DFT results

In4NAs2P (P3m1)
functional: DFT (PBEsol)
cell volume per atom: 24.1 Å³/atom

MgBa2Sb2 (P-3m1, No. 164)
functional: PET-MAD-S 1.6 (machine-learned potential)
cell volume per atom: 39.1 Å³/atom

BaSrRuCdO6 (Cm)
functional: DFT (r2SCAN)
cell volume per atom: 13.9 Å³/atom

VLiNaKSe4 (I-4, No. 82)
functional: PET-MAD-S 1.6+D3(BJ) (machine-learned potential)
cell volume per atom: 26.3 Å³/atom

SnMnNa2Cl6 (R3, No. 146)
functional: DFT (r2SCAN)
cell volume per atom: 25.4 Å³/atom

Co2HfSi2 (I4/mmm), -3% biaxial strain in the (100) plane
functional: r2SCAN+SOC
cell volume per atom: 12.6 Å³/atom

altaite (lead monotelluride), +0.75% uniaxial deformation along [110]
functional: DFT (r2SCAN)
cell volume per atom: 35.0 Å³/atom
experiment: unstrained PbTe (Fm-3m): volume = 33.61 Å³/atom (298 K, diffraction)

ordered Cd0.6Hg0.4S (R3m, No. 160), -2% uniaxial deformation along [0001]
functional: SevenNet-l3i5+D3(BJ) (machine-learned potential)
cell volume per atom: 25.4 Å³/atom

ordered ZrMoAl0.75Ga0.25 (Amm2, No. 38)
functional: PET-OMAD-S (machine-learned potential)
cell volume per atom: 17.7 Å³/atom

ordered SnS0.4Te0.6 (Cm, No. 8)
functional: SevenNet-0 (machine-learned potential)
cell volume per atom: 30.4 Å³/atom

RbBaHgSb (F-43m)
functional: PET-MAD-S 1.6+D3(BJ) (machine-learned potential)
cell volume per atom: 37.1 Å³/atom

CaGeAs2O8 (C2/m, No. 12)
functional: MACE-MPA-0 (machine-learned potential)
cell volume per atom: 13.2 Å³/atom

ZnCdMg4O6 (C2/m, No. 12)
functional: DFT (r2SCAN)
cell volume per atom: 10.0 Å³/atom

Sc2GeTe (R3m, No. 160)
functional: HISS
cell volume per atom: 23.6 Å³/atom

Ta2Nb2Pt (Cm)
functional: DFT (r2SCAN)
cell volume per atom: 17.3 Å³/atom

ZrRb2ClI3Br2 (Cm, No. 8)
functional: DFT (r2SCAN)
cell volume per atom: 39.2 Å³/atom

LaAl2Ca (Fm-3m, No. 225)
functional: hybrid DFT (HSE06)
cell volume per atom: 26.5 Å³/atom

InBa2O3Br (P4/nmm, No. 129), -2% (001) biaxial strain
functional: DFT (r2SCAN)
cell volume per atom: 19.9 Å³/atom

Ir3Rh (Cmmm, No. 65)
functional: DFT-LDA
cell volume per atom: 13.7 Å³/atom

hexagonal hafnium diboride, -3% uniaxial deformation along [11-20]
functional: TPSS
cell volume per atom: 9.6 Å³/atom
experiment: unstrained HfB2 (P6/mmm): volume = 9.90 Å³/atom (diffraction)

Bi3Al3Cd2ZnS3 (Cm, No. 8)
functional: r2SCAN+D3(BJ)-ATM
cell volume per atom: 27.3 Å³/atom

famatinite Cu3SbS4 (I-42m, No. 121)
functional: DFT (r2SCAN)
cell volume per atom: 19.4 Å³/atom
experiment: volume = 19.49 Å³/atom (diffraction)

ordered In0.4Al0.6P0.4Sb0.6 (R3m, No. 160)
functional: hybrid DFT (HSE06)
cell volume per atom: 27.8 Å³/atom

HfSi (hafnium monosilicide) (Cmcm, No. 63)
functional: DFT-LDA
cell volume per atom: 16.3 Å³/atom
experiment: HfSi (Pnma): volume = 16.97 Å³/atom (diffraction)

LaPdAgGa2 (I-4m2)
functional: BEEF-vdW
cell volume per atom: 21.2 Å³/atom

SnIn4 (C2/m, No. 12), +0.75% (001) biaxial strain
functional: DFT (PBEsol)
cell volume per atom: 26.0 Å³/atom

HfZrTiSe6 (P312), at 1 GPa
functional: r2SCAN+D3(BJ)
cell volume per atom: 23.5 Å³/atom

Pd2Ta (Immm, No. 71), +1.2% (001) biaxial strain
functional: DFT (r2SCAN)
cell volume per atom: 15.7 Å³/atom
experiment: unstrained Pd2Ta (Immm): volume = 15.36 Å³/atom (diffraction)

Sc2CuO (R3m, No. 160)
functional: DFT (PBEsol)
cell volume per atom: 14.2 Å³/atom

NbTa2Si3C6 (P3m1, No. 156)
functional: MACE-MPA-0 (machine-learned potential)
cell volume per atom: 12.4 Å³/atom

BaPtAuGe2 (I-4m2)
functional: optPBE-vdW
cell volume per atom: 23.3 Å³/atom

ordered FeCo2Al0.5Ga0.5C (I4/mmm, No. 139)
functional: DFT (PBEsol)
cell volume per atom: 10.0 Å³/atom